Calculated properties

When Cd1 Hg2 Te4 Zn1 [Amm2] is calculated with MACE-MPA-0 (machine-learned potential), the Voigt–Reuss–Hill shear modulus is 14.45 GPa, the Young's modulus E in the Hill approximation is 38.26 GPa, the Poisson's ratio (Voigt–Reuss–Hill average) is 0.324, the isotropic aggregate VP is 2.933 km s⁻¹, the polycrystalline transverse sound velocity is 1.498 km s⁻¹ and the Debye characteristic temperature from elastic data is 152.6 K.
When 2H delafossite silver aluminate (uniaxial strain ε = +2.25% along [11̄00]) is calculated with PET-OMAD-S+D3(BJ) (machine-learned potential), the isotropic average of the lattice thermal conductivity tensor at room temperature is 41.09 W/(m K), the phonon thermal conductivity κph in the plane normal to c at room temperature is 43.79 W/(m K), the κph ∥ c at room temperature is 35.68 W/(m K) and the orientation-averaged phonon thermal conductivity at room temperature for isotopically pure material is 41.60 W/(m K).
We ran AM05 on Au1 Cd2 Ni1 [R3m] (remark: doubtful: it includes the strain energy of another functional's geometry) and found that its ΔEf is 0.12 eV atom⁻¹.
When Cs1 Rb1 Se1 [F4̄3m] (keeping the CsRbTe lattice) is calculated with MS2, the calculated band gap is 1.87 eV.
We ran HSE12 on Mg2 Se1 Te1 [R3m] (under biaxial strain of -3.6% in the (0001) plane) and found that its calculated band gap is 2.70 eV.
When Ca1 Li2 O1 Te1 [P4/mmm] is calculated with LDA (VWN), the reciprocal of the direction-averaged inverse hole effective mass is 0.581 mₑ.
When Br4 Co1 Li1 [I4̄] is calculated with PET-OMat-S (machine-learned potential), the Voigt–Reuss–Hill shear modulus is 2.46 GPa, the Young's modulus E in the Hill approximation is 6.03 GPa, the largest normal-mode wavenumber at the simulation cell's Brillouin-zone center is 290.0 cm^-1, the Poisson's ratio (Voigt–Reuss–Hill average) is 0.223, the isotropic aggregate VP is 1.482 km s⁻¹ and the polycrystalline transverse sound velocity is 0.885 km s⁻¹.
We ran PET-OMAD-S (machine-learned potential) on Mo1 Pd2 [I4/mmm] and found that its ΔEf is 0.02 eV atom⁻¹.
When SnGeSi2O8 [P2/m] is calculated with N12, the reciprocal of the direction-averaged inverse hole effective mass is 1.427 mₑ.
We ran r²SCAN on calcium tungstate [I4₁/a] (sheared by +2.25% between the [110] and [001] axes) and found that its minimum optical phonon frequency ω_min at the Γ point (imaginary modes negative) is 84.46 cm^-1.
When Ag4 Mg2 Sr1 [I4/mmm] is calculated with HSE12s, the calculated band gap is 0.00 eV.
When AgInSnTeSe3 [P1] is calculated with GGA-PBEsol, the polycrystalline transverse sound velocity is 1.585 km s⁻¹, the Debye characteristic temperature from elastic data is 171.7 K and the reciprocal of the direction-averaged inverse hole effective mass is 0.124 mₑ.
We ran vdW-DF-cx on Cu1 Ir1 Pt2 [Pmmm] and found that its calculated band gap is 0.00 eV.
We ran PET-OMat-S (machine-learned potential) on CuGePSe [R3m] and found that its V/N is 21.0 A^3/atom.
When O4 Pt1 Zn2 [Cmmm] is calculated with HSE, the electron effective mass m* is 0.31 mₑ.
We ran GGA-PBEsol on O4 Rh1 Sc1 Zn1 [Imma] (under biaxial strain of +1.5% in the (100) plane) and found that its calculated band gap is 0.55 eV.
When Ba2CuNiGe6 [Amm2] (at 2 GPa) is calculated with r²SCAN, the longest Ge–neighbour distance in the first coordination sphere is 2.724 Å and the relative change in volume ΔV/V0 is -2.664 %.
We ran r²SCAN on Al3 Pd2 Rh1 [P3̄m1] and found that its ΔEf is -0.96 eV atom⁻¹.
When C6 Si4 Ta1 Ti1 [P3m1] (under biaxial strain of +1.2% in the (101̄0) plane) is calculated with GGA-PBEsol, the V/N is 11.6 A^3/atom.
We ran r2SCAN+rVV10 on Hf3 Pt2 S1 Se9 [P3m1] (uniaxial strain ε = -0.5% along [11̄00]) and found that its minimum optical phonon frequency ω_min at the Γ point (imaginary modes negative) is 12.56 cm^-1.
We ran GGA-PBEsol on H6 La1 Os1 [R3̄m] (keeping the ThOsH₆ lattice) (remark: doubtful: the result may have an error that comes from the set-up or the analysis) and found that its maximum site-projected spin moment is 0.346 μB.
We ran r²SCAN on WC-type niobium nitride and found that its compression modulus is 332 GPa. In the lab, NbN (hexagonal epsilon-NbN, P63/mmc) shows a bulk modulus of 373.3 GPa (ceramic, 300 K, ultrasonic interferometry).
When HfZrN [P3m1] is calculated with GGA-PBEsol, the Debye characteristic temperature from elastic data is 328.8 K.
When germanium tetrafluoride [I4̄3m] (under an applied pressure of 6 GPa) is calculated with HSE06+D3, the V/N is 12.5 A^3/atom. As measured, GeF4 (I-43m) at ambient pressure has a volume of 16.50 Å³/atom (diffraction).